At the DFT (PBEsol) level, LiCu7O4 (C2/m) shows a transverse speed of sound in a polycrystal of 1.191 km/s and an elastic Debye temperature of 174.7 K.
According to PET-MAD-S 1.6 (machine-learned potential), Ge-IV has a transverse speed of sound in a polycrystal of 2.700 km/s and an elastic Debye temperature of 321.3 K. In the lab, Ge (Fd-3m) shows a transverse speed of sound of 3.26 km/s. In the lab, Ge (phase not stated) shows a Debye temperature of 377 K (150 K, calorimetric).
According to RPBE, zinc-blende CuCl (F4̄3m) (started as zinc blende) has a transverse speed of sound in a polycrystal of 1.663 km/s and an elastic Debye temperature of 201.0 K. As measured, it has a transverse speed of sound of 1.456 km/s (zincblende, Hill average from single-crystal stiffnesses, ultrasonic pulse) and a Debye temperature of 240 K (sphalerite, 300 K).
At the DFT (PBEsol) level, Ga₂AlAs₃ (I4̄m2) shows a transverse speed of sound in a polycrystal of 2.961 km/s and an elastic Debye temperature of 345.4 K.
At the r2SCAN+D3(BJ) level, InGa2Al3P6 (P31m) shows a transverse speed of sound in a polycrystal of 3.777 km/s and an elastic Debye temperature of 453.6 K.
According to PET-OMat-S (machine-learned potential), CsKAgInCl6 (P42/mmc) has a transverse speed of sound in a polycrystal of 1.536 km/s and an elastic Debye temperature of 165.0 K.
According to DFT (PBEsol), AgAlAs₂P₂ (C2) has a transverse speed of sound in a polycrystal of 2.432 km/s and an elastic Debye temperature of 295.9 K.
According to DFT (PBE), ordered Sc₀.₂₅Ga₀.₂₅Al₀.₅N (Cm) has a transverse speed of sound in a polycrystal of 4.520 km/s and an elastic Debye temperature of 658.0 K.
According to MACE-MPA-0 (machine-learned potential), TiCrAlC (P3̄m1) (P3m1 order with 17% unlike pairs) has a transverse speed of sound in a polycrystal of 4.627 km/s and an elastic Debye temperature of 659.3 K.
At the DFT (PBEsol) level, Sn₂CGe (P4̄m2) shows a transverse speed of sound in a polycrystal of 2.537 km/s and an elastic Debye temperature of 302.1 K.
According to DFT (PBEsol), rock-salt CdTe (Fm3̄m) has a transverse speed of sound in a polycrystal of 1.731 km/s and an elastic Debye temperature of 192.4 K. When CdTe (F-43m) is measured, the Debye temperature is 160 K (calorimetric, limit T to 0 K). When CdTe (zincblende, F-43m) is measured, the transverse speed of sound is 1.7 km/s (300 K).
According to DFT (PBEsol), ordered Ta₀.₅Nb₀.₅ (Cmmm) (on the lattice of TaMo) has a transverse speed of sound in a polycrystal of 2.059 km/s and an elastic Debye temperature of 273.1 K. In experiments on unstrained Ta0.5Nb0.5 (alloy, Im-3m), the Debye temperature is 239 K (calorimetric, T³ term of normal-state heat capacity).
According to DFT (PBEsol), ordered ZrSn₀.₅Ge₀.₅O₄ (Cmm2) has a transverse speed of sound in a polycrystal of 4.073 km/s and an elastic Debye temperature of 595.2 K.
According to SevenNet-l3i5 (machine-learned potential), YScIn₂N₄ (P1̄) has a transverse speed of sound in a polycrystal of 3.578 km/s and an elastic Debye temperature of 503.1 K.
According to DFT (PBEsol), YGaAl₂N₄ (C2/m) has a transverse speed of sound in a polycrystal of 4.750 km/s and an elastic Debye temperature of 724.9 K.
At the GFN1-xTB (tight binding) level, ordered Ge₀.₂Si₀.₈C (I4̄) shows a transverse speed of sound in a polycrystal of 6.098 km/s and an elastic Debye temperature of 891.4 K.